Q: What does DFT-HSE06 give for MnCa₂O₄ [Pbam]?
A: The max. atomic spin moment ms is 2.828 Bohr magnetons.
Experiment gives MnCa2O4 (I41/acd) an ordered moment of 2.6 μB (for Mn, 1.5 K, neutron powder diffraction).

Task: estimate the PBE0 result for a neutral Cu interstitial defect in ZrBr₂I₂ [P-1] (30-atom cell).
Answer: calculated HOMO-LUMO energy gap ΔEHL 1.763 eV, total magnetization of the cell 1 Bohr magnetons and max. atomic spin moment ms 0.328 Bohr magnetons

Q: What does vdW-DF-C09 give for the (1 1 0) face of Pt₂YCa [P4/mmm] (4.9 Å film)?
A: The N(E) within ~0.2 eV of EF is 0.487 states/eV per atom.

Task: estimate the DFT-PBEsol result for the (1 0 0) face of Ni₆RhW [I4/mmm] (5.5 Å film).
Answer: magnetic moment per atom 0.15 Bohr magnetons per atom

Task: estimate the DFT-PBEsol result for a neutral native As interstitial in RuMgAs [Pnma] (24-atom cell, from the pure elements).
Answer: energy of formation 2.79 eV

Task: estimate the DFT-PBEsol result for a neutral vacant Hf site in Pt₆HfSc [P4/mmm] (32-atom cell).
Answer: N(E) within ~0.4 eV of EF 0.609 states/eV per atom

Q: What does DFT-HSE06 give for Ga₃Pd₂RhY₃ [P-62m]?
A: The formation energy from the elements is -1.03 eV atom⁻¹.

Q: What does DFT-r2SCAN give for the (11-20) face of NiRu₃Mo₂ [P-6m2] (5.4 Å film) (remark: doubtful)?
A: The E_surf is 2.75 J/m².

Task: estimate the PET-OMAD-S (machine-learned potential) result for Ga on the In site in In₂ZnPt₉ [P4/mmm] (1 in 4).
Answer: substitution energy -0.26 eV

Q: What does r²SCAN-L give for a neutral native Se interstitial in AgLaSeTe [R-3m] (32-atom cell, from the pure elements) (remark: doubtful: it includes the strain energy of another functional's geometry)?
A: The energy of formation is 0.53 eV.

Task: estimate the r²SCAN+SOC result for the (010) surface of Ti2W [P21/m] (4.5 Å film).
Answer: E_vac − EF 4.41 eV

Q: What does r²SCAN+D3(BJ) give for Mo substituting for W (next to 5 S and 1 Te) in W3S4Te2 [Cm] (1 in 9)?
A: The calculated maximum gap around the Fermi energy is 0.931 eV and the calculated HOMO-LUMO energy gap ΔEHL is 0.931 eV.